EAM (force field) predicts that Al2 Cu1 Ni3 in P3m1, No. 156 (+2.4% biaxial strain in the (11-20) plane, other dimensions held) (remark: doubtful: it relaxed to a cell whose proportions differ from the given one's by over 8%) has an energy relative to the unstrained cell of 7.325 meV/atom and a mean in-plane stress, positive in tension of 3.794 GPa.
BEEF-vdW gives ordered Mg0.25Cd0.25Hg0.5S in P4mm, No. 99 an energy of formation of -0.44 eV per atom.
rev-vdW-DF2 gives Nb1 Ni5 in F-43m, No. 216 a density of states within about 0.2 eV of the Fermi level of 0.771 states/eV per atom.
PET-OMat-S (machine-learned potential) gives Ag2 P1 Rb1 S4 in I-42m, No. 121 an elastic constant C11 of 47.67 GPa, an elastic constant C12 of 55.39 GPa, an elastic constant C13 of 26.85 GPa, an elastic constant C33 of 33.36 GPa and an elastic constant C44 of 13.24 GPa.
PET-OMat-S (machine-learned potential) predicts that As2 Ga4 N1 Sb1 in R3m, No. 160 (remark: without LO-TO splitting) has a top optical phonon of 560 cm⁻¹.
GGA-PBEsol gives Al3As2Sb in Immm a calculated band gap of 0.00 eV.
r²SCAN gives Hf3 O1 Si1 in Cmcm, No. 63 (at 1.5 GPa) a lattice constant a of 3.420 Å, a lattice constant b of 10.92 Å, a lattice constant c of 8.336 Å, a density of 12.36 g/cm³, a mean distance to the nearest neighbour of 2.338 Å and a shortest distance from Si to its first shell of neighbours of 2.646 Å.
HSE06+D3 gives ordered Al0.25In0.75Se in P1, No. 1 (P1 order with 50% unlike pairs) a volume of 28.9 Å³ per atom.
r²SCAN+D3(BJ) predicts that zirconium pentatelluride in Cmcm, No. 63 (+0.75% uniaxial strain along [001]) has an energy relative to the unstrained cell of 0.366 meV/atom and a uniaxial stress, positive in tension of 0.475 GPa.
DFT-LDA predicts that Cl6 Cr1 in P-31m, No. 162 (on the lattice of MoCl6) has a largest spin moment on one atom of 0.774 μB.
vdW-DF3-opt1 gives NiAs-type ScTe in P63/mmc (-1.5% biaxial strain in the (10-10) plane) (remark: doubtful) a mean Fermi velocity of 3.017 10⁵ m/s.
Experimentally, La2O3 (P-3m1) has a density of 6500 kg/m³ and a = 3.94 Å (hP5). GGA-PBEsol predicts that hexagonal lanthanum sesquioxide in P-3m1, No. 164 has a density of 6.778 g/cm³, a mean distance to the nearest neighbour of 2.419 Å, a lattice constant a of 3.906 Å, a lattice constant c of 6.041 Å and a mean distance from the La site to its 7 nearest neighbours of 2.509 Å.
GGA-PBEsol predicts that MnMo7 in P4/mmm (+0.8% biaxial strain in the (100) plane) has a lattice constant c of 6.224 Å, a density of 10.09 g/cm³, a mean distance to the nearest neighbour of 2.672 Å, a shortest distance from Mn to its first shell of neighbours of 2.668 Å, a longest distance from Mn to its first shell of neighbours of 2.697 Å and a strain normal to the (100) plane of -0.722 %.
PET-MAD-S 1.6 (machine-learned potential) gives Cl8 K1 Pb2 Rb2 in P-1, No. 2 a bulk modulus of 8 GPa.
SevenNet-0 (machine-learned potential) predicts that CaZn2O3 in Immm has a shear modulus (Hill average) of 47.36 GPa, a Young's modulus (Hill average) of 125.9 GPa, a Poisson's ratio (Hill average) of 0.329, a longitudinal speed of sound in a polycrystal of 6.041 km/s, a transverse speed of sound in a polycrystal of 3.047 km/s and an elastic Debye temperature of 445.8 K.
HSE gives Al4 Ba1 Pb1 S8 in P422, No. 89 (-1.5% biaxial strain in the (100) plane) a calculated smallest direct gap of 4.218 eV, an energy relative to the unstrained cell of 3.437 meV/atom and a mean in-plane stress, positive in tension of -1.427 GPa.
Experiment gives NiTiO3 (R-3) a saturation moment per atom of 0.446 μB (in a saturating field, 1.5 K, pulsed-field magnetisation). mTASK predicts that nickel titanium trioxide in R32, No. 155 (R32 order with 88% unlike pairs) (remark: not the ground state) has a net moment of 0.40 μB per atom.
vdW-DF-cx gives Br1 Po1 Sb1 in P3m1, No. 156 (remark: doubtful: the gap is so narrow that the bands may be inverted) a mean electron mass of 0.08 electron masses.
GGA-PBEsol gives OsAl2B2 in P4/mbm (on the lattice of FeAl2B2) a bulk modulus of 340 GPa.
HSEsol gives lanthanum orthoarsenate in I4_1/amd, No. 141 (-3% biaxial strain in the (001) plane, other dimensions held) a calculated band gap of 6.16 eV.
GGA-PBEsol gives Al1 N1 Nb2 in P6_3/mmc, No. 194 (-1.2% biaxial strain in the (10-10) plane) a density of states within about 0.2 eV of the Fermi level of 0.298 states/eV per atom, an energy relative to the unstrained cell of 4.767 meV/atom and a mean in-plane stress, positive in tension of -4.530 GPa.
r²SCAN gives Au2 Bi1 In1 Pd1 in P3m1, No. 156 a lattice constant a of 4.568 Å, a lattice constant c of 13.52 Å, a density of 11.21 g/cm³ and a mean distance to the nearest neighbour of 2.718 Å.
SCAN+rVV10 gives ReMoSe4 in Cmm2 an energy of formation of -0.38 eV per atom.
GGA-PBEsol predicts that ordered Ta0.25Nb0.75Ni2 in P3m1, No. 156 (+0.5% biaxial strain in the (10-10) plane) has a volume of 12.5 Å³ per atom.
rev-vdW-DF2 gives W2SSe3 in C2/m a volume of 20.0 Å³ per atom.
rev-vdW-DF2 predicts that Ga4 In2 S3 Se2 Te1 in Cm, No. 8 (+4.5% shear strain between [010] and [001]) has an energy relative to the unstrained cell of 1.491 meV/atom and a shear stress of 0.413 GPa.
GGA-PBEsol gives Cu1 F1 S2 in C222_1, No. 20 (remark: doubtful) a lattice constant a of 6.330 Å and a lattice constant c of 5.224 Å.
GGA-PBEsol predicts that N1 Zn1 in F-43m, No. 216 has a reflectance at 589 nm of 87.69 %, a refractive index at 589 nm of 0.351, an extinction coefficient at 589 nm of 3.097, a refractive index at 193 nm of 2.242 and an extinction coefficient at 193 nm of 0.468.
r²SCAN gives NbVRu4Zn2 in P4/mmm (+0.5% uniaxial strain along [110]) a volume of 14.0 Å³ per atom.
TPSS gives an ultrathin sheet of Bi2 Ge2 Se5 (+0.5% biaxial strain in its plane) a hole mass (harmonic mean over directions) of 0.955 m_e, an energy relative to the unstrained cell of 0.347 meV/atom and a mean in-plane stress, positive in tension of 0.695 N/m.
HSE gives Cu2 La1 Lu1 O5 in Cm, No. 8 (+3.6% uniaxial strain along [010]) a density of states within about 0.2 eV of the Fermi level of 0.141 states/eV per atom.
rev-vdW-DF2 gives Mo3 Nb1 S2 Se6 in P-6m2, No. 187 an energy of formation of -0.80 eV per atom.